Computed values

Task: estimate the DFT (LDA) result for a two-dimensional structure of In3Se2S (Cm, monoclinic) (2 layers).
Answer: theoretical min. direct gap 1.055 eV

Q: What does PBEsol+D3(BJ) give for Ga2AlAs3 (Imm2)?
A: The theoretical min. direct gap is 0.653 eV.

Q: What does hybrid DFT (HSE06) give for an Al3PAsSb(0 1 0) slab (Imm2, orthorhombic) (8.2 Å film)?
A: The theoretical min. direct gap is 1.811 eV.

Q: What does DFT (PBEsol) give for a theta-Al2O3(1 0 0) slab (C2/m, monoclinic) (5.8 Å film)?
A: The theoretical min. direct gap is 4.259 eV.
As measured, bulk Al2O3 (R-3c) has a band gap of 8.8 eV.

Q: What does HSE06@PBE give for the (110) surface of zinc-blende InP (F-43m) (16.8 Å film)?
A: The theoretical min. direct gap is 1.468 eV.
In experiments on bulk InP (sphalerite, F-43m), the band gap is 1.3 eV.

Task: estimate the hybrid DFT (HSE06) result for the (11-20) surface of Li4SSe (R-3m) (6.2 Å film).
Answer: theoretical min. direct gap 3.871 eV

Task: estimate the HSE06+D3(BJ) result for a HgZnSeTe(11-20) slab (P3m1, trigonal) (8.6 Å film).
Answer: theoretical min. direct gap 1.879 eV

Task: estimate the HSE06@PBE result for a two-dimensional structure of PtPdSe2S2 (Pc, monoclinic) (1 layer).
Answer: theoretical min. direct gap 2.342 eV

Task: estimate the DFT (PBE) result for an ordered Mg2Si0.5Ge0.5(11-20) slab (R-3m, rhombohedral) (9.0 Å film).
Answer: theoretical min. direct gap 0.425 eV

Task: estimate the DFT (PBEsol) result for the (001) surface of ZnWO4 (P2/c) (4.9 Å film).
Answer: theoretical min. direct gap 3.882 eV

Q: What does DFT (PBE) give for a BaZnAsF(1 0 0) slab (P4/nmm, tetragonal) (6.3 Å film)?
A: The theoretical min. direct gap is 0.929 eV.

Q: What does DFT (PBEsol) give for the (100) surface of BaTa2O6 (Pbam) (9.1 Å film)?
A: The theoretical min. direct gap is 3.407 eV.
Experimentally, bulk BaTa2O6 (tetragonal, P4/mbm) has a band gap of 3.8 eV.

Task: estimate the DFT (LDA) result for a two-dimensional structure of ordered MoTe0.5S1.5 (Cm, monoclinic) (1 layer).
Answer: theoretical min. direct gap 1.526 eV

Task: estimate the DFT (PBE) result for an ordered Hf0.5Zr0.5O2(0 1 0) slab (Pmmn, orthorhombic) (5.4 Å film).
Answer: theoretical min. direct gap 2.489 eV

Q: What does HSE06@PBE give for a (001)-oriented film of HfO2 (about 13 Å thick)?
A: The theoretical min. direct gap is 5.542 eV.

Q: What does PBE0 give for a two-dimensional structure of ordered Cd0.5Mg0.5Cl2 (C2/m, monoclinic) (3 layers)?
A: The theoretical min. direct gap is 6.190 eV.

Task: estimate the BLYP result for the (110) surface of RhTaO4 (I41md) (9.5 Å film).
Answer: theoretical min. direct gap 0.565 eV

Task: estimate the DFT (PBE) result for SnSb2Te4 (R-3m, rhombohedral) (remark: doubtful: the gap is so narrow that the bands may be crossed or inverted).
Answer: theoretical min. direct gap 0.103 eV

Task: estimate the optB88-vdW result for ordered InSe0.5S0.5 (P3m1, trigonal).
Answer: theoretical min. direct gap 0.258 eV

Q: What does HSE06@PBE give for SrCa2F6 (I4/mmm, tetragonal)?
A: The theoretical min. direct gap is 9.406 eV.

Q: What does RPBE give for a CdZn2S3(1 0 0) slab (I-4m2, tetragonal) (3.9 Å film)?
A: The theoretical min. direct gap is 2.650 eV.

Q: What does HSE06@PBE give for a zinc-blende SiC(1 1 0) slab (4.6 Å film, hydrogen-capped)?
A: The theoretical min. direct gap is 3.859 eV.
When bulk SiC (3C, F-43m) is measured, the smallest direct gap is 6.0 eV (298 K).

Task: estimate the HSE06@PBE result for a (11-20)-oriented film of ordered Mg0.5Cd0.5S (about 8 Å thick ({110} on the underlying cubic axes), with Se for the outermost S).
Answer: theoretical min. direct gap 2.962 eV

Task: estimate the DFT (PBEsol) result for A-type Y2O3.
Answer: theoretical min. direct gap 4.305 eV
When Y2O3 (Ia-3) is measured, the band gap is 5.6 eV (approximate value).

Task: estimate the vdW-DF-cx result for the (100) surface of stishovite (SiO2) (P42/mnm) (10.5 Å film).
Answer: theoretical min. direct gap 4.776 eV
In the lab, bulk SiO2 (P42/mnm) shows an optical gap of 8.75 eV (single crystal, 290 K, optical absorption threshold).

Task: estimate the WC result for SnGe2STe2 (Cm, monoclinic).
Answer: theoretical min. direct gap 0.603 eV

Task: estimate the PBE0@PBE result for a two-dimensional structure of antimonselite (Sb2Se3) (1 layer).
Answer: theoretical min. direct gap 2.044 eV
In the lab, bulk Sb2Se3 (orthorhombic, Pnma) shows a smallest direct gap of 1.17 eV (298 K).

Q: What does r2SCAN+D3(BJ) give for the (110) surface of LiI (Fm-3m) (8.5 Å film)?
A: The theoretical min. direct gap is 4.496 eV.
Experiment gives bulk LiI (Fm-3m) a band gap of 6.0 eV.

Task: estimate the HSEsol result for an Y2GaInN4(11-20) slab (R-3m, rhombohedral) (5.0 Å film).
Answer: theoretical min. direct gap 0.764 eV

Q: What does hybrid DFT (HSE06) give for MgCdZnO3 (P2_1/m, monoclinic)?
A: The theoretical min. direct gap is 2.758 eV.

Task: estimate the HSE06@PBE result for a two-dimensional structure of ZrNBr (Pmmn, orthorhombic) (2 layers).
Answer: theoretical min. direct gap 3.135 eV

Task: estimate the HSE06@PBE result for a C(1 1 0) slab (Fd-3m, cubic) (5.0 Å film, hydrogen-capped).
Answer: theoretical min. direct gap 3.187 eV
Measurements on bulk C (diamond, Fd-3m) find a smallest direct gap of 7.3 eV (298 K).